- GeSi2 (P-3m1), at 2 GPa: Tersoff (force field) volume 20.4 Å³ per atom
- Sn3NO4F3 (#146), at 5 gigapascals: vdW-DF3-opt2 volume 14.4 Å³ per atom
- RbCdBiI6 (P312), at 6 GPa: PBEsol+D3 volume 34.9 Å³ per atom
- Ru2ZnP (#123): PBEsol volume 12.6 Å³ per atom
- fluorite-type PtAl2, uniaxial strain ε = -1.2% along [111]: MEAM (force field) volume 17.5 Å³ per atom; vs observed: unstrained PtAl2 (Fm-3m): volume 17.20 Å³/atom (diffraction)
- InGaS2 (#31): PET-OMAD-S (machine-learned potential) volume 21.4 Å³ per atom
- Sc4Zn3CdSn4 (Imm2): PBEsol volume 19.9 Å³ per atom
- cubic Laves phase NdIr2: HSE06 volume 18.4 Å³ per atom; vs observed: volume 18.33 Å³/atom (diffraction)